Calculated properties

formula; symmetry; system; functional; volume [Å³ per atom]; expt.
InB3N4; No. 215; biaxial ε∥ = -0.75%, (001) plane; MACE-MPA-0 (machine-learned potential); 8; -
HfTi2CN2; No. 139; -; PET-OMat-S (machine-learned potential); 11; -
FeSeS; Pmn21; -; DFT (PBE); 15; -
TiWRuC; P63mc; -; DFT (PBEsol); 12; -
B2NP; No. 115; -; GFN1-xTB (tight binding); 9; -
cubic Rb2S; -; under 4 GPa; DFT-LDA; 31; Rb2S (Fm-3m) at ambient pressure: volume 37.31 Å³/atom (diffraction)
NbTaVC2; R3m; -; DFT (PBEsol); 12; -
K3LiF4; Pm-3m; -; DFT-LDA; 16; -